DFT results

NbMoAs2 (P-6m2) | r²SCAN | mean density of states in a window of roughly ±0.2 eV centred on EF 0.653 states/eV per atom
Fe4N (Pm-3m) | MACE-MPA-0 (machine-learned potential) | E_f -0.1 eV atom⁻¹ [measured: formation enthalpy = -2.5 kcal/mol (298 K)]
1T-tin(IV) selenide (#164) | PBE+D3(BJ) | cell volume per atom 26 Å³/atom [measured: volume = 25.64 Å³/atom (diffraction)]
L10 NiCu (#123), uniaxial strain ε = +1% along [110] | LDA | cell volume per atom 10 Å³/atom
La4Mn3O12 (R-3) | r²SCAN | magnetic moment 0.5 μB per atom
H4AsF (P63mc) | r²SCAN+D4 (remark: doubtful) | mh* (harmonic average over directions) 4.687 m_e
C40 tantalum disilicide (#181) | PW91 (remark: doubtful) | mean density of states in a window of roughly ±0.2 eV centred on EF 0.363 states/eV per atom
tetragonal yttrium orthocobaltite (#99), under 6 GPa | PBEsol | cell parameter a 3.614 Å | length of lattice vector c 3.810 Å | volumetric mass density 6.535 g cm⁻³ | nearest-neighbor distance averaged over all atoms 1.923 Å | average distance from the Y site to its 4 nearest neighbors 2.341 Å
AlF3 (Pm-3m), started as R32 | PET-OMat-S (machine-learned potential) | total energy with respect to the Pm-3m structure 0.00 meV per atom
GaSe, sheet | PBEsol | electron affinity 3.8 eV
α-LiH2N (#82), under 4 GPa | PBEsol (remark: doubtful) | mh* (harmonic average over directions) 3.433 m_e
rhombohedral Bi2TiAlO6 (#146) | PBE+U | mean density of states in a window of roughly ±0.2 eV centred on EF 0.327 states/eV per atom
MoPAs (Cmc21) | LDA | calculated bandgap energy 0.0 eV
hexagonal W3AlC2 (#194), biaxially strained by +1.5% in the (0001) plane | LDA | εzz (z normal to the (0001) plane) -1.361 %
tetragonal La2FeTiO6 (#123), lattice fixed to that of La2FeAlO6 | PBE (remark: doubtful) | mean density of states in a window of roughly ±0.2 eV centred on EF 0.371 states/eV per atom | DOS spin polarization near EF -26.49 % | highest spin moment of any atom 2.205 μ_B
monoclinic SnGeSi2O8 (#5) | PBEsol | mh* (harmonic average over directions) 3.443 m_e